Crystal, Space group, Case, Method, Remark, Result, experiment
PaIr3, Pm-3m, -, r2SCAN+SOC, -, volume 17 Å³/atom, volume = 16.57 Å³/atom (diffraction)
Zr4Al3C6, P63/mmc, +1.5% uniaxial strain along [0001], DFT (PBEsol), -, "density of states within about 0.4 eV of the Fermi level 0.099 states/eV per atom; energy relative to the unstrained cell 2.753 meV/atom; uniaxial stress, positive in tension 5.026 GPa", -
O4 Si1 Ti1, "P2, No. 3", +4.5% shear strain between [100] and [001], WC, doubtful, hole mass (harmonic mean over directions) 3.089 m_e, -
Co2 Rh1, "P-3m1, No. 164", -, DFT (r2SCAN), -, magnetic moment 1.5 μB/atom, -
HfMoN2, P-6m2, -3% biaxial strain in the (0001) plane, PET-OMAD-S (machine-learned potential), -, "energy relative to the unstrained cell 40.99 meV/atom; mean in-plane stress, positive in tension -19.22 GPa", -
N3 Nb1 Ta2, "P-6, No. 174", -0.5% biaxial strain in the (10-10) plane, DFT (PBEsol), -, volume 11 Å³/atom, -
Sn3Ge2Si, Cm, -3.6% uniaxial strain along [100], DFT (PBEsol), -, volume 27 Å³/atom, -
O6 Ru1 Sr2 Zr1, "P4/mmm, No. 123", -, MACE-MPA-0 (machine-learned potential), not the ground state, formation energy -2.6 eV/atom, -
Ca1 Co4 Si4 Zr1, "C2/m, No. 12", -2.25% uniaxial strain along [010], DFT (PBEsol), -, lattice constant a 10.39 Å; lattice constant b 3.701 Å; lattice constant c 7.605 Å; density 5.843 g/cm³; mean distance to the nearest neighbour 2.349 Å; shortest distance from Zr to its first shell of neighbours 2.879 Å, -
anti-CdI2-type Ti2O, "P-3m1, No. 164", -4.5% biaxial strain in the (0001) plane, GFN1-xTB (tight binding), -, lowest optical phonon at the zone centre (negative if imaginary) 150.5 cm⁻¹, -
Ge1 O6 Si2, "C2, No. 5", -, MACE-MPA-0+D3(BJ) (machine-learned potential), -, volume 13 Å³/atom, -
Ga1 S2 Se1 Ti2, "C2, No. 5", -, DFT (PBEsol), -, formation energy -0.9 eV/atom, -
Cl1 Gd3 O8 Si2, "C2/c, No. 15", -, PBE+U, -, lattice constant a 14.07 Å; lattice constant b 6.322 Å; lattice constant c 8.685 Å; β of the conventional cell 98.30 °, -
Pd2PSb2Cl, P21, -, PET-OMat-S (machine-learned potential), without LO-TO splitting, highest zone-center phonon 295 cm-1, -
LiPd2Sn, Fm-3m, -, DFT (PBE), -, lowest optical phonon at the zone centre (negative if imaginary) 110.5 cm⁻¹, -
Ge1 Pb4 Sn3, "P2, No. 3", +1% uniaxial strain along [001], DFT (LDA), -, volume 34 Å³/atom, -
O6 Pb2 Sn1 Ti1, "Amm2, No. 38", +2.4% shear strain between [010] and [001], DFT (PBEsol), "doubtful: the cells may differ in a second way, such as a distortion that only some of them made, so their differences needn't come from the stated change", electron effective mass 0.37 m_e, -
Ge2 O6 Ti1 Zr1, "Fm-3m, No. 225", -, PBE+U, -, theoretical smallest direct gap 1.616 eV, -
Co1 Cu1 Pd1 Sn1, "F-43m, No. 216", at 5 GPa, DFT (PBEsol), -, lattice constant a 6.045 Å; density 10.45 g/cm³; mean distance to the nearest neighbour 2.618 Å; mean distance from the Co site to its 8 nearest neighbours 2.618 Å, -
Cd2 Mg1 Se4 Zn1, "I-4, No. 82", -, PET-OMat-S (machine-learned potential), -, elastic constant C44 25.38 GPa; Poisson's ratio (Hill average) 0.325; longitudinal speed of sound in a polycrystal 3.869 km/s; transverse speed of sound in a polycrystal 1.968 km/s; elastic Debye temperature 217.7 K, -
Cs2Zn3N2S, P6/mmm, -, PBE+D3, -, theoretical band gap 0.3 eV, -
cassiterite (SnO2), -, +3.6% shear strain between [001] and [100], MACE-MPA-0 (machine-learned potential), -, lowest optical phonon at the zone centre (negative if imaginary) 111.7 cm⁻¹, -
O4 Si1 Sn1, "C2221, No. 20", -, DFT (r2SCAN), -, electron effective mass 0.54 m_e, -
Co6 Fe1 Mn1, "P4/mmm, No. 123", -, DFT (PBEsol), -, formation energy 0.1 eV/atom, -